Computed values

Cu2Ga2SSe3 in P3m1, no. 156 was studied in PBE+D3(BJ), where its formation energy equals -0.24 eV/atom. ordered Mg0.5Zn0.5O in R-3m, no. 166 was studied in revTPSS (remark: doubtful: it includes the strain energy of another functional's geometry), where its energy relative to the Cm structure equals -48.57 meV/atom. Within DFT (PBE), NbCr2AlP4 in Pm, no. 6 (at 6 GPa) is found to have a density of states within about 0.2 eV of the Fermi level of 0.294 states/eV per atom, a spin polarisation near the Fermi level of 56.79 % and a largest spin moment on one atom of 2.841 μB. Within r2SCAN+rVV10, Sn2Si4C3Ge3 in P3m1, no. 156 (+3.6% biaxial strain in the (0001) plane) is found to have a calculated band gap of 0.00 eV. Within PET-OMAD-S (machine-learned potential), cubic BaSnO3 (-2.4% biaxial strain in the (110) plane) is found to have a volume of 13.6 Å³/atom. In the lab, unstrained BaSnO3 (Pm-3m) shows a volume of 13.87 Å³/atom (diffraction). Within RPBE, a nanosheet of Cd2In2O5 is found to have a calculated smallest direct gap of 1.157 eV. rutile HfO2 was studied in PET-OMat-S (machine-learned potential) (remark: without LO-TO splitting), where its highest zone-center phonon frequency equals 775 cm-1. As measured, HfO2 (monoclinic, P21/c) has a highest zone-centre phonon of 774 cm⁻¹ (highest Raman-active mode, Raman spectroscopy). ScGa3C3 in P63/mmc was studied in DFT (PBE) (remark: without LO-TO splitting), where its highest zone-center phonon frequency equals 675 cm-1. Within rev-vdW-DF2, CdSiSe2 in P-6m2, no. 187 is found to have a volume of 25.4 Å³/atom. LiCo2O4 in P2/m, no. 10 (+1.5% uniaxial strain along [010]) was studied in SevenNet-0 (machine-learned potential), where its energy relative to the unstrained cell equals 0.836 meV/atom and its uniaxial stress, positive in tension equals 1.868 GPa. Zr3Cu2Zn in Fd-3m, no. 227 (at 6 GPa) was studied in DFT (PBEsol), where its lattice constant a equals 11.57 Å, its density equals 7.998 g/cm³, its mean distance to the nearest neighbour equals 2.641 Å, its shortest distance from Zr to its first shell of neighbours equals 2.798 Å, its longest distance from Zr to its first shell of neighbours equals 3.214 Å and its change in volume equals -4.150 %. Within PET-OMat-S (machine-learned potential), HfWTi2O8 in Cmm2, no. 35 is found to have a lowest optical phonon at the zone centre (negative if imaginary) of -234.0 cm⁻¹. Within DFT (PBEsol), Mg3S2Se in P3m1, no. 156 (at 3 GPa) is found to have a shear modulus (Hill average) of 14.95 GPa, a Young's modulus (Hill average) of 41.71 GPa, an elastic constant C11 of 93.29 GPa, an elastic constant C12 of 55.92 GPa and an elastic constant C13 of 50.08 GPa. MoReS3Se in P3m1 (-2% biaxial strain in the (0001) plane) was studied in PBE+D3(BJ), where its strain normal to the (0001) plane equals 1.586 %. Within GFN1-xTB (tight binding), CuAu-type In0.5Ga0.5P is found to have a volume of 24.1 Å³/atom. MnNi2Ge2 in Cmcm, no. 63 was studied in PET-MAD-S 1.6 (machine-learned potential) (remark: doubtful), where its volume equals 13.5 Å³/atom. RuCo2Si6 in P-3m1 was studied in DFT (PBEsol), where its formation energy equals -0.49 eV/atom. Ni2PCl in P-4m2, no. 115 was studied in SevenNet-0 (machine-learned potential) (remark: doubtful: it relaxed to a cell whose proportions differ from the given one's by over 8%), where its formation energy equals -0.28 eV/atom. A sheet of CdI2 was studied in SCAN, where its ionization energy equals 6.65 eV. W2C in Pbcn (+1.6% uniaxial strain along [001]) was studied in PET-OMat-S (machine-learned potential) (remark: without LO-TO splitting), where its highest zone-center phonon frequency equals 700 cm-1. A nanosheet of ordered In0.75Ga0.25Se (+4% biaxial strain in its plane) was studied in HSE06@PBE, where its calculated smallest direct gap equals 1.755 eV. ordered WS0.25Te1.75 in Pm, no. 6 was studied in HSE06@PBE, where its calculated band gap equals 1.04 eV. GaP (+2% uniaxial strain along [110]) was studied in PW91, where its hole mass (harmonic mean over directions) equals 0.212 m_e. As measured, unstrained GaP (F-43m) has a hole mass of 0.5 m_e (mean value). WSnTe4 in P3m1 was studied in DFT-LDA (remark: doubtful: it includes the strain energy of another functional's geometry), where its formation energy equals 0.18 eV/atom. Within SevenNet-0 (machine-learned potential), MgInAlO4 in R3m, no. 160 (remark: without LO-TO splitting) is found to have a highest zone-center phonon frequency of 669 cm-1. Within r2SCAN meta-GGA, Pt3CoGeSi3 in Pm, no. 6 is found to have a mean distance from the Co site to its 10 nearest neighbours of 2.569 Å. Within DFT (PBEsol), Ce3ZrO8 in C2/m, no. 12 (+1.5% biaxial strain in the (100) plane, other dimensions held) (remark: doubtful) is found to have a mean electron effective mass of 6.29 m_e. Within TPSS, ordered Sc0.625Al0.375N in Pm, no. 6 (remark: doubtful) is found to have a mean electron effective mass of 0.31 m_e. Cd2TeSe in P-4m2 (-3% biaxial strain in the (001) plane) was studied in revPBE, where its calculated smallest direct gap equals 0.479 eV. Within DFT (PBE), ZrNb4CrN6 in P3m1, no. 156 is found to have a density of states within about 0.4 eV of the Fermi level of 0.412 states/eV per atom, a spin polarisation near the Fermi level of -0.74 % and a largest spin moment on one atom of 2.546 μB. δ2-MoN was studied in optB86b-vdW, where its density of states within about 0.2 eV of the Fermi level equals 0.831 states/eV per atom and its mean Fermi velocity equals 3.520 10⁵ m/s. Within DFT-LDA, Ag3Cu3Sn2 in Pm, no. 6 is found to have a density of states within about 0.2 eV of the Fermi level of 0.260 states/eV per atom.